monoclinic In3BN2Sb2 (Pm, monoclinic) was studied in HSE06+D3(BJ), where its E_form equals 0.0 eV/atom.

Within mBEEF, rhombohedral Pt2Cu2Ga (R-3m, rhombohedral) (remark: doubtful: it includes the strain energy of another functional's geometry) is found to have an E_form of -0.1 eV/atom.

Within HSE, tetragonal Fe6InGe (P4/mmm, tetragonal) (remark: doubtful: it relaxed to a cell whose proportions differ from the given one's by over 8%) is found to have an E_form of 0.0 eV/atom.

Within PBEsol+SOC, tetragonal YHg2Al2 (I4/mmm, tetragonal) is found to have an E_form of -0.4 eV/atom.

orthorhombic ScPt2Pb (Cmcm, orthorhombic) was studied in r²SCAN, where its E_form equals -0.9 eV/atom.

Within AM05, tetragonal AgCuIn2Te4 (I-42m, tetragonal) (remark: doubtful: it includes the strain energy of another functional's geometry) is found to have an E_form of -0.2 eV/atom.

rhombohedral NiPbH6 (R-3m, rhombohedral) was studied in RPA@r2SCAN, where its E_form equals 0.3 eV/atom.

Within HSE, tetragonal Nb2MoAu2 (I4/mmm, tetragonal) is found to have an E_form of -0.2 eV/atom.

Within AM05, orthorhombic YScGaN3 (Imm2, orthorhombic) (remark: doubtful: it includes the strain energy of another functional's geometry) is found to have an E_form of -1.3 eV/atom.

orthorhombic ordered Mg0.5Cd0.5S0.75Se0.25 (Pmm2, orthorhombic) was studied in MACE-MPA-0 (machine-learned potential), where its E_form equals -1.0 eV/atom.

YCu3B2 (P6/mmm) was studied in HSE, where its E_form equals 0.1 eV/atom.

hexagonal Co4NiCu (P-6, hexagonal) was studied in GGA-PBEsol, where its E_form equals 0.1 eV/atom.

tetragonal UPS (P4/nmm, tetragonal) was studied in SevenNet-l3i5 (machine-learned potential), where its E_form equals -1.2 eV/atom.

Within SevenNet-l3i5 (machine-learned potential), monoclinic Mn3Au11 (C2/m, monoclinic) is found to have an E_form of -0.1 eV/atom.

Within MACE-MPA-0 (machine-learned potential), trigonal ZnBiP (P3m1, trigonal) is found to have an E_form of 0.1 eV/atom.

orthorhombic ordered CuSn0.5Si0.5P2 (Ama2, orthorhombic) was studied in r²SCAN, where its E_form equals -0.1 eV/atom.

Within r²SCAN, orthorhombic Ba2HgBi2 (Ibam, orthorhombic) is found to have an E_form of -0.9 eV/atom.

orthorhombic As3NbO7 (C222_1, orthorhombic) was studied in MACE-MPA-0 (machine-learned potential) (remark: doubtful: it relaxed to a cell whose proportions differ from the given one's by over 8%), where its E_form equals -1.6 eV/atom.

Within optB88-vdW, orthorhombic Ti5Ni6Al (Immm, orthorhombic) (remark: doubtful: it includes the strain energy of another functional's geometry) is found to have an E_form of -0.4 eV/atom.

Within r²SCAN, tetragonal RbIF (I4/mmm, tetragonal) is found to have an E_form of -2.0 eV/atom.

Within GGA-PBEsol, tetragonal LaNb2Al4 (I4/mmm, tetragonal) is found to have an E_form of -0.4 eV/atom.

orthorhombic CsLuCdTe3 (Cmcm, orthorhombic) was studied in MACE-MPA-0 (machine-learned potential), where its E_form equals -1.1 eV/atom.

Within r²SCAN, trigonal MgCdZn4O6 (P3m1, trigonal) is found to have an E_form of -1.8 eV/atom.

rhombohedral Ti3TaC2N2 (R-3m, rhombohedral) was studied in PET-OMAD-S (machine-learned potential), where its E_form equals -1.4 eV/atom.

Within GGA-PBEsol, cubic CrIr2Ge (Fm-3m, cubic) is found to have an E_form of 0.0 eV/atom.

Within GGA-PBEsol, cubic Co7Ag (Fm-3m, cubic) is found to have an E_form of 0.2 eV/atom.

cubic LaPd4Ag (F-43m, cubic) was studied in GGA-PBEsol, where its E_form equals -0.5 eV/atom.

Within GGA-PBEsol, monoclinic Bi2Se3O10 (C2/c, monoclinic) is found to have an E_form of -1.0 eV/atom.

tetragonal Ca4Zn2N2BiSb (P4/mmm, tetragonal) was studied in GGA-PBEsol, where its E_form equals -0.8 eV/atom.

rhombohedral ordered Ga0.875Al0.125P0.25Sb0.75 (R3m, rhombohedral) was studied in MS0 (remark: doubtful: it includes the strain energy of another functional's geometry), where its E_form equals -0.2 eV/atom.

Within HSE06+D3(BJ), triclinic C6H14As4O4Te2 (P-1, triclinic) (remark: doubtful: it includes the strain energy of another functional's geometry) is found to have an E_form of 0.0 eV/atom.

cubic ZrMn2 (Fd-3m, cubic) was studied in GGA-PBEsol, where its E_form equals -0.2 eV/atom. Measurements on ZrMn2 (P63/mmc) find a formation enthalpy of -66.6 kJ/mol (high-temperature drop calorimetry).